Simulation summary

According to PW91, a nanosheet of P (+0.8% uniaxial strain along a shortest lattice vector) has a calculated minimum direct energy gap of 0.730 eV.

According to DFT (LDA), ZnCd₃Se₄ (space group Pm) (remark: without LO-TO splitting) has a highest phonon wavenumber at q = 0 (without LO–TO splitting) of 218 cm⁻¹.

At the PET-MAD-S 1.6 (machine-learned potential) level, a nanosheet of GeBiSbTe₄ (+3% uniaxial strain along a shortest lattice vector, other dimensions held) shows a strain energy of 4.717 meV per atom and a σ2D (uniaxial, tensile positive) of 2.152 N/m.

At the DFT-PBE level, L12 Ni₃Ge (space group Pm3̄m) shows an average band velocity magnitude at EF of 1.567 10⁵ m/s.

At the DFT-PBE level, ScInAg₂O₄ (space group P3̄m1) shows a mean atomic volume of 14.7 Å^3/atom.

At the GFN1-xTB (tight binding) level, NiCoSi₄ (space group P4/mmm) (+2% biaxial strain in the (001) plane) (remark: without LO-TO splitting) shows a highest phonon wavenumber at q = 0 (without LO–TO splitting) of 340 cm⁻¹.

According to MACE-MPA-0 (machine-learned potential), NbTaLi₂O₆ (space group R3) has a mean atomic volume of 11.0 Å^3/atom.

At the DFT-HSE06 level, a sheet of Hf2TiS6 shows an E_vac − E_VBM of 6.63 eV.

According to DFT (LDA), ZnMgO₂ (space group P4̄m2) (-3% biaxial strain in the (001) plane) has a lattice strain perpendicular to the (001) planes of 4.640 %.

According to DFT-PBEsol, NaCl-type AgF has a density of 7.250 g/cc, a mean NN distance of 2.440 angstrom, a unit cell dimension a of 4.880 angstrom and an average distance from the F site to its 6 nearest neighbors of 2.440 angstrom. In experiments on it, the density is 7.076 g/cm³ (293 K) and a = 4.92 Å (rocksalt, 298 K).

According to DFT-PBE, SnHfO₄ (space group Cmmm) has a lowest zone-centre optic mode frequency (negative when imaginary) of 117.2 cm⁻¹ and an average high-frequency dielectric constant of 4.527.

According to DFT-PBE, B1 NiC has a mean atomic volume of 8.4 Å^3/atom.

According to DFT-PBE, CrPdCuAs (space group I41/amd) has a magnetic moment per atom of 0.69 μB/atom.

According to DFT-PBE, LiCsH₂O₂ (space group Pm) (remark: doubtful: it includes the strain energy of another functional's geometry) has an enthalpy of formation of -1.32 eV/atom.

According to EAM (force field), fcc Cu has a polycrystalline shear modulus in the Voigt-Reuss-Hill approximation of 47.97 GPa, a modulus of elasticity (Hill average) of 129.0 GPa, a single-crystal elastic constant C11 of 170.0 GPa, a single-crystal elastic constant C12 of 121.8 GPa, a single-crystal elastic constant C44 of 75.82 GPa and a Poisson's ratio νH in the Hill approximation of 0.344. Experiment gives Cu (Fm-3m) a shear modulus of 46 GPa (fcc), a Young's modulus of 123 GPa (approximate value), a C11 of 168 GPa (fcc, single crystal), a C12 of 122 GPa (cubic, single crystal, 298 K, adiabatic), a C44 of 75.4 GPa (cubic, single crystal, 298 K) and a Poisson's ratio of 0.33 (fcc, polycrystal).

At the DFT (LDA) level, NiCoFe₂ (space group P4/mmm) (+0.5% biaxial strain in the (001) plane) shows an average DOS within approximately ±0.2 eV of the Fermi level of 1.323 states/eV per atom, a spin polarisation near the Fermi level of -77.06 % and a largest single-site spin moment (m_max) of 2.641 Bohr magnetons.

According to DFT-PBE, BVSi₂ (space group R3m) (at 8 GPa) has a unit cell dimension a of 2.953 angstrom, a unit-cell parameter c of 18.85 angstrom, a density of 4.128 g/cc, a mean NN distance of 2.196 angstrom, a d_min(B–first shell) of 2.069 angstrom and a longest B bond length in the first coordination shell of 2.119 angstrom.

According to DFT-PBEsol, AlGaAg₂S₄ (space group I4̄) (+0.8% biaxial strain in the (001) plane) (remark: without LO-TO splitting) has a highest phonon wavenumber at q = 0 (without LO–TO splitting) of 425 cm⁻¹.

At the DFT-PBEsol level, ZrGeSi₂O₈ (space group Pm) shows an average distance from the Zr site to its 6 nearest neighbors of 2.056 angstrom.

According to MACE-MPA-0 (machine-learned potential), B-phase VO₂ has a mean atomic volume of 12.0 Å^3/atom. Experiment gives VO2 (C2/m) a volume of 11.42 Å³/atom (diffraction).

At the r²SCAN+rVV10 level, AlB₅As₆ (space group Amm2) (remark: doubtful: the gap is so narrow that the bands may be crossed or inverted) shows a calculated minimum direct energy gap of 0.399 eV.

According to DFT-PBEsol, GaBNSb (space group P3m1) has an average DOS within approximately ±0.2 eV of the Fermi level of 0.146 states/eV per atom.

At the Stillinger-Weber (force field) level, CdZnSe2 (space group R3m) (+1.5% biaxial strain in the (0001) plane) shows a lowest zone-centre optic mode frequency (negative when imaginary) of 72.21 cm⁻¹.

At the DFT-PBE level, Ba3Cd2As4 (space group C2/m) (-3.6% uniaxial strain along [010]) shows a strain energy of 7.555 meV per atom and a uniaxial stress σ (positive in tension) of -2.136 GPa.